Calculated properties

[MACE-MPA-0 (machine-learned potential)] AgCuAuSn in F-43m, #216: lowest zone-center optical phonon frequency (negative if imaginary) = 78.96 cm^-1
[SevenNet-l3i5 (machine-learned potential)] SnSi3C4 in Amm2, +0.8% uniaxial strain along [100]: lowest zone-center optical phonon frequency (negative if imaginary) = 151.6 cm^-1
[revPBE] hcp Ni in P63/mmc, +3% biaxial strain in the (0001) plane, other dimensions held: lowest zone-center optical phonon frequency (negative if imaginary) = 133.6 cm^-1
[PBEsol] GaAl2B2As5 in Imm2, -3% uniaxial strain along [100]: lowest zone-center optical phonon frequency (negative if imaginary) = 60.39 cm^-1
[PET-OMat-S (machine-learned potential)] ordered Sn0.5Ge0.5O2 in Cmmm, #65, biaxial ε∥ = +2%, (001) plane: lowest zone-center optical phonon frequency (negative if imaginary) = 106.3 cm^-1
[PBEsol] HfCrFe2 in P4/mmm, #123, uniaxial strain ε = -1.2% along [001]: lowest zone-center optical phonon frequency (negative if imaginary) = 105.9 cm^-1
[PBE] La2Pb in P63/mmc: lowest zone-center optical phonon frequency (negative if imaginary) = 20.62 cm^-1
[LDA] CoNiAl2 in P4/mmm: lowest zone-center optical phonon frequency (negative if imaginary) = 192.1 cm^-1
[MACE-MPA-0 (machine-learned potential)] Ti4RuNi3Si4 in Pm, #6: lowest zone-center optical phonon frequency (negative if imaginary) = 116.5 cm^-1
[PBE] calcium titanate in P4mm, #99: lowest zone-center optical phonon frequency (negative if imaginary) = 139.4 cm^-1, direction-averaged optical dielectric constant = 4.814, long-wavelength refractive index n∞ averaged over polarisation directions = 2.194, refractive index difference ne − no = -0.162; vs experiment: CaTiO3 (Pnma): electronic permittivity = 5.7 (single crystal, infrared reflectivity fit); CaTiO3 (perovskite, orthorhombic, Pnma): refractive index = 2.4 (at 589 nm, mean index), size of the birefringence = 0.002 (single crystal, at 589 nm)
[GFN1-xTB (tight binding)] 2H-silicon carbide in P63mc, #186, biaxial ε∥ = +1%, (11-20) plane: lowest zone-center optical phonon frequency (negative if imaginary) = 234.6 cm^-1
[PBEsol] ordered Ge0.5Si0.5O2 in Cmmm, #65, biaxial ε∥ = -1.5%, (001) plane: lowest zone-center optical phonon frequency (negative if imaginary) = 177.0 cm^-1, direction-averaged optical dielectric constant = 3.852
[PET-OMat-S (machine-learned potential)] VNbS4 in I-4m2, #119: lowest zone-center optical phonon frequency (negative if imaginary) = -72.11 cm^-1
[MACE-MPA-0 (machine-learned potential)] ScGe2TaO6 in Amm2: lowest zone-center optical phonon frequency (negative if imaginary) = 73.13 cm^-1
[PBEsol] orthorhombic perovskite barium titanate: lowest zone-center optical phonon frequency (negative if imaginary) = -77.76 cm^-1, direction-averaged optical dielectric constant = 6.025, long-wavelength refractive index n∞ averaged over polarisation directions = 2.455; vs experiment: refractive index = 2.395 (orthorhombic, at 589 nm, least principal value); BaTiO3 (P4mm): electronic permittivity = 5.76 (approximate, square of visible refractive index 2.4)
[PET-OMAD-S+D3(BJ) (machine-learned potential)] BaCdF2Cl2 in R-3m, #166, constrained to the BaHgF2Cl2 lattice: lowest zone-center optical phonon frequency (negative if imaginary) = -141.8 cm^-1